First-principles data

- orthorhombic Ba₂Cu₅Ga₄ (Fmmm): DFT (r2SCAN) magnitude of CQ(Ga) 25.3 MHz, highest ν_NQR(Ga) 12.8 MHz
- K2Hg3Ge2S8 (Aea2): r2SCAN+rVV10 shear modulus 12.5 GPa, Young modulus 31.8 GPa, Poisson's ratio σ 0.28, density ρ 4.70 g/cm^3, bulk modulus of elasticity 23.2 GPa, elastic anisotropy index Aᵁ 0.31; vs experiment: density 4.674 g/cm³ (α, orthorhombic, from X-ray cell)
- Ru2FeGa (P4/mmm): DFT (r2SCAN) ⟨V_Bader⟩(Ru) 15.9 Å3, ⟨V_Bader⟩(Fe) 10.1 Å3, ⟨V_Bader⟩(Ga) 10.7 Å3
- monoclinic ScNbO₄ (C2/c): DFT (r2SCAN) energy above the convex hull 29 meV atom⁻¹, cohesive energy 6.97 eV/atom, density ρ 5.09 g/cm^3
- orthorhombic Sr₂PtO₃ (Immm): DFT (r2SCAN) volume 15.2 Å³/atom
- CsErZnSe3 (Cmcm): r2SCAN+rVV10 volume 29.1 Å³/atom; vs experiment: volume 29.45 Å³/atom (153 K, diffraction)
- triclinic Mg₂AlSi₂ (P-1): DFT (r2SCAN) DOS at the Fermi level 0.26 per eV per atom
- tetragonal LiCu₂SbS₄ (I-42m): DFT (r2SCAN) volume 20.1 Å³/atom